Simulation summary

PBE predicts that monoclinic PdNi$_{4}$ (C2/m) has a V/N of 12 Å3/atom. HSE06+D3(BJ) predicts that magnesium aluminium oxide spinel has a theoretical band gap of 7.4 eV. LDA gives the Na$_\text{Ag}$ defect in chalcopyrite silver gallium disulfide (I-42d) (1/8 substitution) a lattice parameter a of 5.637 Å, a cell length c of 10.43 Å, an average distance from the dopant site to its 4 nearest neighbors of 2.572 Å and a relative change in volume per atom of 0.965 %. rVV10 gives triclinic In$_{3}$GaSe$_{3}$S$_{3}$ (P1) (remark: doubtful: it includes the strain energy of another functional's geometry) a formation enthalpy of -0.5 eV/atom. PBEsol+U gives a (0001) slab of rhombohedral cobalt titanium trioxide (CoTiO$_{3}$) (R-3) (4.7 Å slab) (remark: doubtful: it includes the strain energy of another functional's geometry) a surface energy per unit area of 1.3 J m-2. PBEsol gives the (010) surface of PtPdSi2 (Pmc21) (6.0 Å film) a mean nearest-neighbour distance of 2.375 Å, a distance between the top and bottom atomic planes of the slab of 4.702 Å and a shortest interatomic distance of 2.344 Å. PBEsol gives cubic CuNi$_{3}$Al$_{4}$ (Im-3m) (remark: doubtful: it includes the strain energy of another functional's geometry) a mixing energy relative to NiAl and CuAl in the Pm-3m structure of -22.29 meV per atom. PBEsol gives the (010) surface of Ta2AsP (Imm2) (6.8 Å film) a mean nearest-neighbour distance of 2.505 Å, a distance between the top and bottom atomic planes of the slab of 5.613 Å and a shortest interatomic distance of 2.468 Å. r2SCAN gives a sheet of Pd2PtSeS5 (remark: doubtful) a valence band maximum below the vacuum level of 6.6 eV. PBEsol predicts that tetragonal strontium zirconium trioxide (I4/mcm) has a V/N of 14 Å3/atom. In the lab, SrZrO3 (Pnma) shows a volume of 13.79 Å³/atom (diffraction). HSE06 gives Cd3HgTe4 (P-43m) a theoretical band gap of 1.0 eV. Experiment gives Cd0.75Hg0.25Te (alloy, F-43m) an optical gap of 1.03 eV (film, electrodeposited, annealed at 300 C, optical absorption). PBE gives the Hg$_\text{Ga}$ defect in α-gallium(III) fluoride (1/8 substitution) a net spin magnetisation per cell of 1 Bohr magnetons and a highest spin moment of any atom of 0.279 Bohr magnetons. r2SCAN predicts that a (110) slab of cubic MoCoSi (F-43m) (9.8 Å slab) (remark: doubtful: it includes the strain energy of another functional's geometry) has a surface energy per unit area of 2.1 J m-2. HSE06 gives the (010) surface of TiO2-II (Pbcn) (11.0 Å film) a theoretical smallest valence-to-conduction band gap at the same k-point of 4.134 eV. When bulk TiO2 (anatase, I41/amd) is measured, the smallest direct gap is 3.5 eV. SevenNet-0+D3(BJ) (machine-learned potential) gives the Cd$_\text{Al}$ defect (site 1 of 2) in monoclinic GaAl$_{4}$Sb$_{5}$ (Cm) (1/12 substitution) a ΔE$_{sub}$ of 0.2 eV. MACE-MPA-0 (machine-learned potential) predicts that ZrGeSi2N4O2 (P1) has a V/N of 14 Å3/atom. PBEsol gives a (0001) film of Rh (about 11 Å thick, with Pd for the outermost Rh) an electron work function of 5.2 eV. PBE gives a (11-20) slab of rhombohedral zinc silicon nitride (ZnSiN$_{2}$) (R3m) (6.2 Å slab) a valence band maximum below the vacuum level of 5.6 eV. HSE06 predicts that a 2D form of hexagonal boron monophosphide (BP) (P6$_{3}$/mmc) (1L nanosheet) has an EA of 4.1 eV. rev-vdW-DF2 predicts that the Mg$_\text{Sc}$ defect in trigonal Sc$_{2}$Ge$_{2}$Te$_{5}$ (P-3m1) (1/8 substitution) has a theoretical largest energy gap near the Fermi level of 0.639 eV and a theoretical HOMO-LUMO gap of 0.000 eV. GFN1-xTB (tight binding) predicts that tetragonal Si$_{2}$GeC (P-4m2) has a V/N of 16 Å3/atom. PBEsol predicts that the (010) surface of Cd3Zn2S2Se3 (Cm) (4.2 Å film) has an EA of 3.6 eV. LDA gives YInSc2N4 (Pmm2) a formation enthalpy of -1.6 eV/atom. revPBE gives a (001) slab of cubic europium monotelluride (EuTe) (Fm-3m) (6.4 Å slab) a highest spin moment of any atom of 7.053 Bohr magnetons.